Compound & Symmetry & Case & Method & V/N [A^3/atom] & experiment \\
\hline
Mn$_2$Co$_{21}$B$_6$ (manganese cobalt boride) & Fm-3m & - & PET-OMat-S (machine-learned potential) & 9.6 & - \\
Ta-Pd compound TaPd & P4/nmm & - & HSE & 16.4 & - \\
SnGeSeTe & Pm & biaxially strained by -1.5% in the (001) plane & rev-vdW-DF2 & 27.2 & - \\
CdClI & P-1 & - & PBEsol+D3 & 27.7 & - \\
TiNbC (titanium niobium carbide) & P3m1 & P3m1 atomic arrangement with 25% mixed pairs & r²SCAN & 13.6 & - \\
ordered Mg$_{0.2}$Hg$_{0.8}$S & P6$_3$mc & - & r²SCAN & 25.5 & - \\
Zr-Sn compound ZrSn$_2$ & P6$_4$22 & - & GGA-PBEsol & 22.0 & - \\
MgHgPb$_2$As$_4$ (magnesium mercury lead arsenide) & I-4 & - & GGA-PBEsol & 29.4 & - \\
Rh-Sn compound RhSn & C2/m & - & BEEF-vdW & 18.1 & RhSn (P213): volume = 16.90 Å³/atom (diffraction) \\
HfTe & I41md & - & GGA-PBEsol & 22.9 & - \\
Cu$_3$AgCd$_2$Si$_2$O$_4$Te$_4$ & C2 & - & GGA-PBEsol & 22.5 & - \\
Hf2VSi2Ge & Cmmm & - & r²SCAN+SOC & 16.2 & - \\
Sc$_3$Te$_2$Se$_2$ & C2/m & - & PET-OMat-S (machine-learned potential) & 25.5 & - \\
SrMgSn$_2$Se$_4$ (strontium magnesium tin selenide) & Cmmm & biaxially strained by -1.5% in the (100) plane & r²SCAN & 25.9 & - \\
Ta$_5$Al$_2$C$_3$ (tantalum aluminum carbide) & R-3m & - & r²SCAN & 13.7 & - \\
HfZrGe$_2$O$_8$ & P-42m & - & r²SCAN & 10.6 & - \\
Sr$_2$RuFeO$_6$ (strontium ruthenium iron oxide) & C2/m & -1% uniaxial strain parallel to [100] & r²SCAN & 12.1 & - \\
Pb2CdSnTe4 & Cccm & - & r²SCAN & 32.5 & - \\
TiAg6Al5 & Cmmm & +0.5% biaxial strain in the (001) plane & SevenNet-0 (machine-learned potential) & 17.0 & - \\
Ta2NbW5 & Fmmm & - & r²SCAN & 16.5 & - \\
CrSBr & C2/m & - & rVV10 & 22.0 & - \\
Al$_5$InP$_2$As$_4$ & P3m1 & -1% uniaxial strain parallel to [1-100] & HSE & 22.8 & - \\
ScIn2Ga2N5 & R3m & - & r²SCAN & 13.7 & - \\
Pd-Au-Sn compound PdAuSn$_6$ & R-3 & - & HISS & 24.4 & - \\